| Compound | Symmetry | System | Functional | Result | experiment |
|---|---|---|---|---|---|
| Pb2STe | R-3m, No. 166 | - | MACE-MPA-0 (machine-learned potential) | volume 31 Å³ per atom | - |
| wüstite (FeO) | - | +1.6% (111) biaxial strain | r²SCAN | density of states within about 0.2 eV of the Fermi level 0.620 states/eV per atom; mean Fermi velocity 3.094 10⁵ m/s; spin polarisation near the Fermi level -99.86 %; largest spin moment on one atom 3.680 μB; energy relative to the unstrained cell 3.406 meV/atom; mean in-plane stress, positive in tension 3.581 GPa | FeO (Fm-3m): ordered moment = 4.03 μB (for Fe, for the composition Fe₀.₉₉O, at 8 K, by neutron diffraction, on a powder) |